Computed values

orthorhombic VMnCuS₄ (#74)
functional: r2SCAN
bare plasma frequency ωpl: 1.29 eV
Fermi-surface rms average of vF: 1.89 ×10⁵ m/s
ρ·λ: 61.2 ×10⁻¹⁶ Ω m²
ωp,min: 1.15 eV
max. plasma freq.: 1.46 eV
electrical resistivity times electron mean free path (ρ·λ) for transport along the best axis: 54.0 ×10⁻¹⁶ Ω m²

orthorhombic AgMg₂La (#63)
functional: r2SCAN
V/N: 25 Å3/atom

orthorhombic VBaSe₃ (#36)
functional: r2SCAN+rVV10
V/N: 25 Å3/atom
lab value: VBaSe3 (P63/mmc): volume = 24.87 Å³/atom (diffraction)

orthorhombic CoSrO₃ (#36)
functional: r2SCAN+U
NN Co–O separation: 1.78 Å
NN Sr–O separation: 2.65 Å

monoclinic La₆Ge₂AsS₃ (#12)
functional: r2SCAN+rVV10
bare conduction-electron plasma energy Ep: 2.76 eV
minimum unscreened plasma energy over polarizations: 2.67 eV
energy of the lowest plasmon mode: 11.74 eV
solar absorptivity of the opaque material: 66 %
T_lum (film thickness 10 nm): 52 %
energy width ΔE of the hyperbolic window: 0.00 eV

tetragonal WMgSr₂O₆ (#87)
functional: GW (G0W0@r2SCAN)
calculated band gap: 5.1 eV
lab value: optical gap = 3.6 eV (at room temperature, from the onset of optical absorption)

orthorhombic Nb₂Bi₂PbO₉ (#36)
functional: r2SCAN
bulk modulus B: 66 GPa

tetragonal ZnIr₅Mg₂P₂ (#127)
functional: r2SCAN
abs. cross section per particle volume (small sphere in water, 400–700 nm): 17 μm²/μm³
abs. cross section per particle volume (small sphere in water, 700–1350 nm): 5.5 μm²/μm³

Ba11Sr3 (Immm)
functional: r2SCAN
V/N: 65 Å3/atom

monoclinic Y₂PmK₃S₆ (#12)
functional: HSE06
remark: 4f levels left out
calculated band gap: 3.2 eV

monoclinic CsSi₂P₃ (#15)
functional: r2SCAN
heat of formation: -0.4 eV per atom

monoclinic V₂Ca₃O₇ (#8)
functional: r2SCAN+U
conduction-band effective mass: 3.40 m0

hexagonal RuScP (#189)
functional: r2SCAN
EFG tensor eigenvalue Vzz for Sc: -1.29 ×10²¹ V/m²
electric field gradient asymmetry η at the scandium nucleus: 0.79
abs(CQ) for Sc: 6.88 MHz
highest-frequency Sc NQR line: 1.38 MHz
EFG tensor eigenvalue Vzz for Ru: -1.44 ×10²¹ V/m²
electric field gradient asymmetry η at the ruthenium nucleus: 0.11

monoclinic C₁₂H₇N₃OS (#9)
functional: r2SCAN+rVV10
splitting of the top two valence bands: 0.07 eV

monoclinic Na₃GdB₂O₆ (#14)
functional: r2SCAN
average spin moment per Gd atom including induced moments: 7 μ_B

hexagonal Ga₂Pt₃Mg₃ (#193)
functional: r2SCAN
energy width ΔE of the hyperbolic window: 0.00 eV
interband ε2 averaged over 800–2500 nm: 59

monoclinic C₄H₁₀Cl₄HfSe₂ (#4)
functional: r2SCAN+rVV10
mean atoms-in-molecules (AIM) basin volume for Hf: 12.2 Å^3
mean atoms-in-molecules (AIM) basin volume for C: 10.4 Å^3
mean atoms-in-molecules (AIM) basin volume for H: 6.3 Å^3
mean atoms-in-molecules (AIM) basin volume for Se: 26.0 Å^3
mean atoms-in-molecules (AIM) basin volume for Cl: 33.3 Å^3

Ag5ClF4 (I4/m)
functional: r2SCAN + SOC
spin-orbit-induced spin splitting in the valence band: 0.00 meV
coefficient α of the SOC-induced valence-band spin splitting: 0.00 eV Å
spin-orbit-induced spin splitting in the conduction band: 0.00 meV
coefficient α of the linear-in-k spin splitting in the conduction band: 0.00 eV Å

monoclinic CeLaK₂S₄ (#10)
functional: r2SCAN+rVV10
magnetic moment at the Ce site: 0.99 μ_B

monoclinic MnCuSe₄ (#14)
functional: r2SCAN
Cu 3d PDOS per atom integrated over occupied states: 9.7
normalized first moment of the occupied Cu 3d projected density of states about EF: -2.44 eV
Mn 3d PDOS per atom integrated over occupied states: 5.3
normalized first moment of the occupied Mn 3d projected density of states about EF: -3.46 eV
Se 4p PDOS per atom integrated over occupied states: 4.5
normalized first moment of the occupied Se 4p projected density of states about EF: -3.83 eV

cubic Mg₆Sb₂PN (#225)
functional: r2SCAN
calculated minimum vertical band gap in the presence of SOC: 0.96 eV

orthorhombic InYBa₂Se₅ (#36)
functional: r2SCAN+rVV10 shifted to the HSE06 gap
calculated absorption onset energy minus bandgap: 0.13 eV
lowest photon energy with direct absorption coefficient α_dir ≥ 10 μm⁻¹: 3.43 eV
direct absorption coefficient at 589 nm: 0.47 per μm
theoretical maximum power conversion efficiency of a 0.5 μm thick solar cell from direct absorption: 18.2 %

trigonal Hg₂KCsSbAs (#156)
functional: r2SCAN+rVV10
N(EF) with SOC: 0.12 per eV per atom

LaAu4Ge (Cmcm)
functional: r2SCAN
imaginary part of the interband dielectric function at 0.5 eV: 87
imaginary part of the interband dielectric function at 0.75 eV: 60
imaginary part of the interband dielectric function at 1 eV: 38
imaginary part of the interband dielectric function at 1.25 eV: 27
imaginary part of the interband dielectric function at 1.5 eV: 21
imaginary part of the interband dielectric function at 2 eV: 19